trigonal AgTe6Ti3 in P-31m by r2SCAN+rVV10 (remark: the magnetic order is undecided) => magnetic moment 0.0 Bohr magnetons per atom
rhombohedral CLu2O in R-3m by r2SCAN => heat of formation -2.0 eV/atom
orthorhombic lithium orthovanadate in Imma, no spin by r2SCAN+U => heat of formation -2.5 eV/atom
trigonal Cs2S6Sb2Sn in P-3 by HSE06 => calculated lowest direct bandgap 2.13 eV
LaVO4 in Cmcm by r2SCAN => volume 15 Å^3/atom; vs measured: LaVO4 (P21/c): volume 13.90 Å³/atom (293 K, diffraction)
Li2V5O12 in P1 by r2SCAN+U => ρ 2.99 g/cc, E_hull (compound itself excluded from the hull) 66 meV atom⁻¹
cubic Cl6RbSc2 in Fd-3m by r2SCAN => heat of formation -2.3 eV/atom
MoCoB in Pnma by PBEsol => ρ 9.21 g/cc, N(EF) 0.30 per eV per atom
NaO6Si2V pyroxene by r2SCAN+U => max. atomic moment 1.52 μB, magnetisation μ0M 0.00 T, energy change from FM to the most stable non-FM ordering -7 meV per magnetic atom
orthorhombic FeMoO6Te in P21212 by r2SCAN+U => max. atomic moment 3.46 μB, magnetisation μ0M 0.00 T, energy change from FM to the most stable non-FM ordering -8 meV per magnetic atom
triclinic P3RuSi in P-1 by r2SCAN => volume 16 Å^3/atom
Bi4Te2O9Br2 in P4mm by HSE06 => calculated lowest direct bandgap 3.42 eV
BaSiB2O6 in P21/c by r2SCAN => calculated lowest direct bandgap 5.96 eV
trigonal As2MnO8Sr in P-3 by r2SCAN+U => magnetic moment 0.0 Bohr magnetons per atom
hexagonal As3Zr5 in P63/mcm by r2SCAN => heat of formation -1.1 eV/atom
monoclinic AsP2Y4 in C2/c by PBE => calculated band-gap energy 0.0 eV